DFT results

Formula, Symmetry, Method, Result, experimental value
ZrCrO5, P4/n, HSE06, calculated direct band gap 2.25 eV, -
CsAs4O6I, P6/mmm, G₀W₀@r2SCAN, calculated Eg^G₀W₀ 4.55 eV, -
VNa3O4, I-43m, r2SCAN, calculated bandgap 3.98 eV, -
Al2YLaO6, P21/m, "G₀W₀@r2SCAN, before the exciton", one-shot GW bandgap before subtracting the exciton binding energy 6.96 eV, -
Au3Cu overlayer on Pt-covered Au(111) held at 200 °C, -, RPBE adsorption energies and vibrations in a desorption rate by detailed balance, temperature for thermal desorption 153 K, -
GaSrSiH, P3m1, r2SCAN, net spin moment 0.00 Bohr magnetons per atom, -
Ta2PbO6, C2/c, r2SCAN, stabilisation energy of the self-trapped hole relative to the delocalised hole 0.38 eV; STH level depth 1.18 eV, -
zinc-blende BP, F-43m, r2SCAN+rVV10, density 2.98 g/cm³; energy relative to competing phases -305 meV/atom; atomisation energy per atom 5.42 eV/atom, "density 2.9 g/cm³ (sphalerite, low-temperature form), cohesive energy 5.14 eV per atom (with the zero-point energy taken out)"